DFT results

Calculations on YAlN<sub>2</sub> in Pnma with r2SCAN yield a bulk modulus of 177 GPa.

Calculations on NaSiB in P6<sub>3</sub>/mmc with r2SCAN yield an energy of formation of -0.04 eV/atom.

Calculations on the (11-23) surface of Mo5N6 in P63/mcm with r2SCAN yield a surface energy of 1.96 J/m2.

Calculations on Cd<sub>2</sub>SiO<sub>4</sub> in Fddd with HSE06 yield a calculated band gap of 3.22 eV.

With r2SCAN, we obtain for Zr<sub>36</sub>O<sub>37</sub> in Amm2 a density of 6.90 g/cm³, an energy above competing phases of 10 meV/atom, a cohesive energy of 7.18 eV/atom and a states at Fermi level of 0.02 per eV per atom.

With r²SCAN+rVV10, we obtain for SbAsTe3 in C2/m a volume of 31.1 Å³/atom.

With r2SCAN, we obtain for V<sub>5</sub>S<sub>6</sub> in P-31c a shear modulus of 68 GPa and a Young's modulus of 163 GPa.

Calculations on Mg<sub>2</sub>NiIr<sub>2</sub>Si in Cmcm with r2SCAN yield a bulk modulus of 176 GPa.

With r2SCAN, we obtain for the (11-20) Sr<sub>9</sub>Lu<sub>3</sub>ScGa<sub>2</sub>O<sub>18</sub> surface in P-3c1 an ionization energy of 3.43 eV.

Calculations on the (10-10) Ti<sub>3</sub>W<sub>3</sub>C<sub>5</sub>N surface in P6<sub>3</sub>mc with r2SCAN yield an adsorption energy of whole N2 in r2SCAN of -1.64 eV.

With r2SCAN, we obtain for the (101) surface of MgAl3SnN5 in I-4 (remark: may be polar) a surface energy of 2.51 J/m2.

With r2SCAN, we obtain for Ti<sub>3</sub>GeSiN<sub>6</sub> in P2<sub>1</sub>/m a density of 4.78 g/cm³, an energy above competing phases of 56 meV/atom, a cohesive energy of 6.00 eV/atom and a states at Fermi level of 0.24 per eV per atom.

With r²SCAN+rVV10, we obtain for the (110) defect pyrochlore Pb<sub>4</sub>Ru<sub>4</sub>O<sub>13</sub> surface a surface energy of 1.24 J/m2.

Calculations on Nb<sub>11</sub>WSi<sub>11</sub>B in Amm2 with r2SCAN yield a density of 7.08 g/cm³, an energy above competing phases of 103 meV/atom, a cohesive energy of 6.21 eV/atom and a states at Fermi level of 0.49 per eV per atom.

Calculations on KBaPdTaO<sub>6</sub> in P6<sub>3</sub>mc with r²SCAN+rVV10 yield an energy of formation of -2.36 eV/atom.

Calculations on La<sub>2</sub>O<sub>3</sub> in Pbcn with r2SCAN yield a volume of 17.2 Å³/atom. Measurements on La2O3 (Ia-3) find a volume of 18.62 Å³/atom (diffraction).

Calculations on the (0001) surface of Hf4GaBi2N2 in P63/mmc with r2SCAN yield a surface energy of 0.08 J/m2.

Calculations on GdBO<sub>3</sub> in Pnma with r2SCAN (remark: without LO-TO splitting) yield a top optical phonon of 1422 cm-1.

With r²SCAN+rVV10, we obtain for AgScTe<sub>2</sub> in P3m1 an energy of formation of -0.88 eV/atom.

Calculations on BaMgPd in P4/nmm with r2SCAN yield an energy of formation of -0.49 eV/atom.

With r2SCAN, we obtain for the (110) HfW<sub>2</sub>B<sub>4</sub> surface in Immm a surface energy of 2.44 J/m2.

Calculations on CaTi2O5 in Cmcm with HSE06 yield a calculated band gap of 4.41 eV.

With HSE06, we obtain for AsS<sub>3</sub> in I2<sub>1</sub>3 a calculated band gap of 3.10 eV.

Calculations on Ba4Mg4SbAs3F4 in P4mm with r2SCAN yield an energy of formation of -2.29 eV/atom.

With r2SCAN, we obtain for VMn<sub>2</sub>C<sub>2</sub> in Cmcm a largest atomic moment of 2.67 μB, a magnetisation of 0.00 T, a size of the spin polarisation at Fermi level of 0.00 % and a lead of parallel spins over the best other order of -10.8 meV per magnetic atom.

With r²SCAN+D4, we obtain for the (021) surface of GaGe2Si15Te2 in Cmc21 (remark: may be polar) a surface energy of 1.43 J/m2.

Calculations on Y<sub>2</sub>Zr<sub>2</sub>O<sub>6</sub>ClF in R-3m with r²SCAN+rVV10 yield a density of 5.22 g/cm³ and a cohesive energy of 7.10 eV/atom.

With r2SCAN, we obtain for the (021) Zr<sub>3</sub>NbMoMnGe<sub>3</sub> surface in Pmn2<sub>1</sub> a surface energy of 2.08 J/m2.

Calculations on BiGeSe2I in C2/m with HSE06 yield a calculated least direct gap of 1.21 eV.

Calculations on the (20-1) monoclinic Pt<sub>3</sub>Si surface with r2SCAN yield a work function of 5.45 eV.

Calculations on the neutral point defect V<sub>O</sub> in KAg<sub>3</sub>GaTa<sub>3</sub>O<sub>12</sub> in R-3 with r2SCAN yield a change of the net moment by a vacancy of -2.03 μB.

Calculations on the (111) Th3P4-type Pa<sub>3</sub>As<sub>4</sub> surface with r2SCAN yield a surface energy of 1.20 J/m2.